compound & space group & system & experiment & theory & result \\
\hline
scandium lead tantalum oxide (ScPb$_{2}$TaO$_{6}$) & Pmm2, orthorhombic & - & - & DFT-PBE & lattice constant a 4.046 Å; lattice constant b 8.197 Å; lattice constant c 4.280 Å; density 8.614 g/cm³; mean distance to the nearest neighbour 2.061 Å \\
PbZnSSe & Pmm2, orthorhombic & - & - & DFT-PBE & lattice constant a 4.137 Å; lattice constant b 5.550 Å; lattice constant c 4.614 Å; density 6.013 g/cm³; mean distance to the nearest neighbour 2.593 Å \\
Zn$_{2}$SSe & P3m1, trigonal & (0001) in-plane biaxial strain of -1.5% & - & DFT-PBE & lattice constant a 3.889 Å; lattice constant c 6.540 Å; density 4.687 g/cm³; mean distance to the nearest neighbour 2.378 Å; shortest distance from S to its first shell of neighbours 2.354 Å; longest distance from S to its first shell of neighbours 2.372 Å \\
titanium chromium silicide (TiCrSi$_{4}$) & P2, monoclinic & - & - & DFT-PBE & lattice constant a 4.587 Å; lattice constant b 12.79 Å; lattice constant c 4.602 Å; β of the conventional cell 119.6 ° \\
hafnium zirconium titanium nitride (HfZrTiN$_{3}$) & P3m1, trigonal & - & - & DFT-PBE & lattice constant a 3.168 Å; lattice constant c 7.711 Å; density 8.907 g/cm³; mean distance to the nearest neighbour 2.212 Å; shortest distance from Zr to its first shell of neighbours 2.266 Å; longest distance from Zr to its first shell of neighbours 2.309 Å \\
lead indium vanadium oxide (Pb$_{2}$InVO$_{6}$) & Pmm2, orthorhombic & (001) in-plane biaxial strain of -1% & - & rev-vdW-DF2 & lattice constant a 3.747 Å; lattice constant b 7.535 Å; lattice constant c 5.179 Å; density 7.678 g/cm³; mean distance to the nearest neighbour 1.976 Å; shortest distance from O to its first shell of neighbours 1.662 Å \\
Nb-Mn-Ir-Ni compound NbMnIrNi & Pmm2, orthorhombic & ε_[100] = -0.5%, uniaxial & - & DFT-PBEsol & lattice constant a 2.716 Å; lattice constant b 3.698 Å; lattice constant c 5.351 Å; density 12.32 g/cm³; mean distance to the nearest neighbour 2.575 Å; shortest distance from Mn to its first shell of neighbours 2.609 Å \\
beta-niobium subnitride & - & (0001) in-plane biaxial strain of -2.4% & unstrained Nb2N (P-31m): a = 5.267, c = 4.987 Å; unstrained Nb2N (hexagonal, P63/mmc): density = 8.31 g/cm³ (theoretical (X-ray) density) & DFT-PBEsol & lattice constant a 5.136 Å; lattice constant c 5.055 Å; density 8.619 g/cm³; mean distance to the nearest neighbour 2.127 Å; shortest distance from N to its first shell of neighbours 2.125 Å; longest distance from N to its first shell of neighbours 2.132 Å \\
CuGaS2 & P3m1 & - & CuGaS2 (gallite, I-42d): density = 4.35 g/cm³ (calculated from X-ray cell) & DFT-PBEsol & lattice constant a 3.750 Å; lattice constant c 6.167 Å; density 4.364 g/cm³; longest distance from S to its first shell of neighbours 2.399 Å \\
Hg3AsSe4I & P63mc & at 1.5 GPa & Hg3AsSe4I (P63mc) at ambient pressure: a = 7.705, c = 10.001 Å (single crystal, 293 K, single-crystal X-ray diffraction) & DFT-PBEsol & lattice constant a 7.699 Å; lattice constant c 9.423 Å; density 7.687 g/cm³; mean distance to the nearest neighbour 2.572 Å; shortest distance from Se to its first shell of neighbours 2.426 Å; longest distance from Se to its first shell of neighbours 2.647 Å \\
barium vanadium niobium oxide (Ba$_{2}$VNbO$_{6}$) & P4/mmm, tetragonal & ε_[001] = -0.75%, uniaxial & - & DFT-PBEsol & lattice constant a 4.025 Å; lattice constant c 7.967 Å; density 6.620 g/cm³; mean distance to the nearest neighbour 2.151 Å; shortest distance from V to its first shell of neighbours 2.002 Å; longest distance from V to its first shell of neighbours 2.012 Å \\
CdI2-type platinic oxide & - & (0001) in-plane biaxial strain of +2.4% & unstrained PtO2 (P-3m1): a = 3.1, c = 4.14 Å, density = 10.2 g/cm³ & PBE+D3(BJ) & lattice constant a 3.222 Å; lattice constant c 4.027 Å; density 10.42 g/cm³; mean distance to the nearest neighbour 2.063 Å; shortest distance from O to its first shell of neighbours 2.063 Å; longest distance from O to its first shell of neighbours 2.063 Å \\
tantalum vanadium carbide (TaVC) & P3m1, trigonal & - & - & DFT-r2SCAN & lattice constant a 3.014 Å; lattice constant c 4.727 Å; density 10.89 g/cm³; mean distance to the nearest neighbour 2.092 Å \\
4H-germanium carbide & - & (0001) in-plane biaxial strain of -2% & - & DFT-r2SCAN & lattice constant a 3.163 Å; lattice constant c 10.63 Å; density 6.107 g/cm³; mean distance to the nearest neighbour 1.948 Å; shortest distance from C to its first shell of neighbours 1.947 Å; longest distance from C to its first shell of neighbours 1.983 Å \\
In$_{2}$SbBi & P4mm, tetragonal & (001) in-plane biaxial strain of +1.5% & - & PBE+D3(BJ) & lattice constant a 4.965 Å; lattice constant c 13.96 Å; density 8.114 g/cm³; mean distance to the nearest neighbour 3.083 Å; shortest distance from Sb to its first shell of neighbours 3.042 Å; longest distance from Sb to its first shell of neighbours 3.068 Å \\
TiSn$_{3}$S$_{6}$Se$_{2}$ & Cm, monoclinic & (001) in-plane biaxial strain of -1.2% & - & DFT-PBEsol & lattice constant a 12.22 Å; lattice constant b 7.419 Å; lattice constant c 7.184 Å; density 4.594 g/cm³; mean distance to the nearest neighbour 2.502 Å; shortest distance from S to its first shell of neighbours 2.363 Å \\
BaSrHfTiO$_{6}$ & I-4, tetragonal & - & - & DFT-PBEsol & lattice constant a 5.691 Å; lattice constant c 8.078 Å; density 6.947 g/cm³; mean distance to the nearest neighbour 2.135 Å \\
Pb2ZrNbO6 & Fm-3m & - & - & DFT-PBEsol & lattice constant a 8.181 Å; density 8.424 g/cm³; mean distance to the nearest neighbour 2.189 Å; shortest distance from Pb to another atom 2.893 Å \\
ε-cobalt monosilicide & - & at p = 8 GPa & CoSi (B20, P213) at ambient pressure: density = 6.5 g/cm³; CoSi (FeSi type (B20), P213) at ambient pressure: a = 4.447 Å (X-ray diffraction) & DFT-r2SCAN & lattice constant a 4.339 Å; density 7.074 g/cm³; mean distance to the nearest neighbour 2.274 Å; shortest distance from Si to its first shell of neighbours 2.274 Å; longest distance from Si to its first shell of neighbours 2.684 Å; change in volume -2.965 % \\
ZrWN2 & R-3m & - & - & DFT-PBEsol & lattice constant a 3.151 Å; lattice constant c 15.01 Å; density 11.69 g/cm³; mean distance to the nearest neighbour 2.193 Å \\
YFeGa & Pnma & - & - & DFT-PBE & lattice constant a 7.126 Å; lattice constant b 4.306 Å; lattice constant c 7.340 Å \\
CsScBr$_{2}$Cl & P4/mmm, tetragonal & (110) in-plane biaxial strain of +0.75% & - & DFT-PBEsol & lattice constant a 5.364 Å; lattice constant c 5.089 Å; density 4.232 g/cm³; mean distance to the nearest neighbour 2.830 Å; shortest distance from Sc to its first shell of neighbours 2.545 Å; longest distance from Sc to its first shell of neighbours 2.682 Å \\
TaOS & Pmn2$_{1}$, orthorhombic & at p = 6 GPa & - & DFT-PBEsol & lattice constant a 3.074 Å; lattice constant b 5.604 Å; lattice constant c 5.064 Å; density 8.720 g/cm³; mean distance to the nearest neighbour 2.103 Å; shortest distance from S to its first shell of neighbours 2.350 Å \\
WNb$_{3}$S$_{7}$Se & P3m1, trigonal & (0001) in-plane biaxial strain of -0.5% & - & PBE+D3(BJ) & lattice constant a 3.259 Å; lattice constant c 24.17 Å; density 5.721 g/cm³; mean distance to the nearest neighbour 2.457 Å; shortest distance from S to its first shell of neighbours 2.429 Å; longest distance from S to its first shell of neighbours 2.458 Å \\
TaCo6Ge6 & P6/mmm & -1% uniaxial strain along [1-100] & - & DFT-PBE & lattice constant a 4.987 Å; lattice constant c 7.766 Å; density 9.573 g/cm³; mean distance to the nearest neighbour 2.451 Å; shortest distance from Ta to its first shell of neighbours 2.602 Å; longest distance from Ta to its first shell of neighbours 3.174 Å \\
titanium nickel silicide (TiNiSi$_{2}$) & Pmn2$_{1}$, orthorhombic & - & - & DFT-PBEsol & lattice constant a 3.784 Å; lattice constant b 5.434 Å; lattice constant c 4.940 Å; density 5.320 g/cm³; mean distance to the nearest neighbour 2.399 Å; shortest distance from Ni to its first shell of neighbours 2.344 Å \\
Sn$_{3}$Se$_{5}$S & - & 2D sheet & - & DFT-PBEsol & lattice constant a 6.541 Å; mean distance to the nearest neighbour 2.655 Å; height between the outermost atoms 3.193 Å; shortest distance from Sn to its first shell of neighbours 2.594 Å; longest distance from Sn to its first shell of neighbours 2.713 Å \\
GeSb$_{2}$Se$_{2}$Te$_{2}$ & Imm2, orthorhombic & at p = 2 GPa & - & DFT-r2SCAN & lattice constant a 5.733 Å; lattice constant b 5.949 Å; lattice constant c 11.75 Å; density 6.043 g/cm³; mean distance to the nearest neighbour 2.686 Å; shortest distance from Se to its first shell of neighbours 2.421 Å \\
Pb$_{2}$MnO$_{3}$F & P4/nmm, tetragonal & - & - & PBE+U & lattice constant a 3.882 Å; lattice constant c 13.90 Å \\
In$_{2}$TeSe & R3m, rhombohedral & (0001) in-plane biaxial strain of -3% & - & PBE+D3(BJ) & lattice constant a 4.058 Å; lattice constant c 25.97 Å; density 5.866 g/cm³; mean distance to the nearest neighbour 2.732 Å; shortest distance from Te to its first shell of neighbours 2.804 Å; longest distance from Te to its first shell of neighbours 2.804 Å \\
magnesium zinc oxide (MgZn$_{6}$O$_{7}$) & R3m, rhombohedral & (0001) in-plane biaxial strain of +1% & - & DFT-PBEsol & lattice constant a 3.259 Å; lattice constant c 54.72 Å; density 5.232 g/cm³; mean distance to the nearest neighbour 1.979 Å; shortest distance from Mg to its first shell of neighbours 1.974 Å; longest distance from Mg to its first shell of neighbours 1.981 Å \\
HfTiO$_{4}$ (hafnium titanate) & P-4m2, tetragonal & - & HfTiO4 (Pbcn): density = 7.21 g/cm³ & DFT-PBEsol & lattice constant a 3.477 Å; lattice constant c 5.118 Å; density 7.792 g/cm³; mean distance to the nearest neighbour 1.987 Å \\